[DFT-PBEsol] α-B2O3 (P3121), -1.5% uniaxial strain along [0001]: atomic volume = 9.0 A^3/atom [experimental value: unstrained B2O3 (P3121): volume 9.05 Å³/atom (diffraction)]
[DFT-r2SCAN] Hf3O8Ti (R-3m), P = 16 GPa: orientationally averaged effective hole mass (harmonic average) = 0.737 mₑ